DFT results

1. α-TiCl<sub>3</sub>: DFT (LDA) formation energy -1.9 eV per atom; vs lab value: formation enthalpy -714.2 kJ/mol (D0_5, 298 K)
2. Si<sub>2</sub>CGe(100) slab (space group No. 31), 6.9 Å thick: DFT-PBE mean nearest-neighbour distance 1.990 Å, film thickness t from the outermost nuclear positions 6.317 Å, shortest nearest-neighbor distance 1.812 Å
3. epsilon-GaSe, 2D sheet, 4 layers thick: MS2 electron affinity (EA) 3.8 eV; vs lab value: GaSe (phase not stated): electron affinity 3.35 eV
4. ZrTa<sub>2</sub>C<sub>3</sub>(10-10) slab (space group No. 164), 11.1 Å thick: DFT-PBE γ<sub>surf</sub> 3.5 J m-2
5. HfVS<sub>4</sub> (space group No. 10), 2D sheet, 1 ML: DFT-PBEsol (remark: doubtful: it includes the strain energy of another functional's geometry) formation energy -1.2 eV per atom
6. hexagonal PtSn: DFT-PBEsol DOS near E<sub>F</sub> (about ±0.4 eV) 0.372 states/eV per atom
7. bcc Fe: DFT-PBE DOS near E<sub>F</sub> (about ±0.2 eV) 0.938 states/eV per atom, Fermi-surface average of v<sub>F</sub> 4.133 10⁵ m/s, spin polarization near E<sub>F</sub> 46.80 %, largest single-site spin moment (m<sub>max</sub>) 2.181 Bohr magnetons; vs lab value: ordered moment 2.2 μB (for Fe, neutron scattering)
8. ordered Zr<sub>0.5</sub>Ti<sub>0.5</sub>SiO<sub>4</sub> (space group No. 115): LAK formation energy -3.2 eV per atom
9. Hf<sub>3</sub>S<sub>2</sub>Se<sub>2</sub>Te<sub>2</sub> (space group No. 12), 2D sheet, 1 ML: PBE+D3(BJ) mean nearest-neighbour distance 2.632 Å, separation of the outermost nuclei along the surface normal 3.882 Å, lattice parameter along the a axis 3.731 Å, b 19.42 Å
10. SrNi<sub>2</sub>As<sub>2</sub>, thin film exposing the (101) face, ≈8-Å-thick layer with the outermost As substituted by Ge, indices in the ordered crystal's lattice basis: DFT-PBEsol vacuum work function 4.4 eV
11. La<sub>2</sub>YH<sub>6</sub>F<sub>3</sub> (space group No. 166): DFT-PBEsol ε<sub>s</sub> 14
12. Li<sub>2</sub>TeO<sub>4</sub> (space group No. 63): PBE+D3(BJ) (remark: doubtful: it includes the strain energy of another functional's geometry) formation energy -1.3 eV per atom